compound	space group	case	method	remark	result	experiment
Co₂PtPd(100) surface	P4/nmm	d_slab = 4.0 Å	HSE	-	calculated band gap 0.00 eV	-
SrZnBiH(11-20) surface	P3m1	d_slab = 13.5 Å	GGA-PBEsol	-	conduction band minimum below the vacuum level 3.06 eV	-
BaAg₂GeSe₄	I222	substitutional Ga on the Ge site, 1 out of 4	HSE	-	calculated widest DOS gap near the Fermi level EF 0.929 eV; calculated gap between the highest occupied and lowest unoccupied levels 0.000 eV	undoped BaAg2GeSe4 (I222): band gap 1.57 eV (298 K, diffuse reflectance)
Sr₂MgIr₄Sb₃	C222	substitutional Pt on the Ir site (site 1 of 3), 1 out of 12	vdW-DF3-opt1	doubtful: it includes the strain energy of another functional's geometry	substitution energy E_sub -0.35 eV	-
CaTlBr₃	P2₁/m	2D slab, 1-layer slab	TASK	-	ionization potential (IP) 6.87 eV	-
CsHS2O7	P-1	(001) surface, 8.6 Å film	LDA	-	ionization potential (IP) 6.94 eV	-
NbNiSi(100) surface	P4/nmm	d_slab = 3.5 Å	HSE	-	near-Fermi-level density of states (DOS, window half-width ≈ 0.2 eV) 0.502 states/eV per atom	-
Cd₅SSe₃Te(11-20) surface	R3m	d_slab = 6.5 Å	GGA-PBEsol	-	ionization potential (IP) 5.57 eV	-
Zr₂Pd₉Ga	P4/mmm	substitutional Ti on the Zr site, 1 out of 4	HSE	-	near-Fermi-level density of states (DOS, window half-width ≈ 0.4 eV) 0.183 states/eV per atom	-
CaAl₂Te₄	Cccm	substitutional Si on the Al site, 1 out of 12	r²SCAN	-	substitution energy E_sub 2.18 eV	-
Sr₃Ga₃Al₂	P2₁/m	neutral Ga vacancy defect (9-fold site), 32-atom cell, chemical potentials of the pure elements	r2SCAN+SOC	doubtful: it includes the strain energy of another functional's geometry	defect formation enthalpy ΔHf 1.47 eV	-
ZrIr₂Zn(110) surface	Fm-3m	d_slab = 8.9 Å	r²SCAN	-	work function 4.38 eV	-
Mo₂V₂STe₇	P3m1	substitutional In on the vanadium site (6-fold site), 1 out of 6	r2SCAN+rVV10	-	near-Fermi-level density of states (DOS, window half-width ≈ 0.4 eV) 0.472 states/eV per atom; degree of spin polarisation around EF 29.72 %; total spin magnetic moment of the cell 7.448 μB; largest on-site spin moment 1.969 μB	-
Mg₂MoPd₉	P4/mmm	substitutional In on the Mg site, 1 out of 8	optPBE-vdW	doubtful: it includes the strain energy of another functional's geometry	substitution energy E_sub 0.30 eV	-
SrMg₂In₆(100) surface	Immm	d_slab = 6.7 Å	GGA-PBEsol	doubtful: the cells may differ in a second way, such as a distortion that only some of them made, so their differences needn't come from the stated change	surface energy γ 0.68 J m-2	-
Pb6SSe3Te2	Pmm2	Au substituting for Pb (site 1 of 6), 1 in 24	r²SCAN	-	length of lattice vector a 4.423 Å; b lattice parameter 6.220 Å; lattice constant c 13.27 Å; mean dopant–neighbour distance over the 6 closest atoms 3.055 Å; change in cell volume per atom -1.553 %	-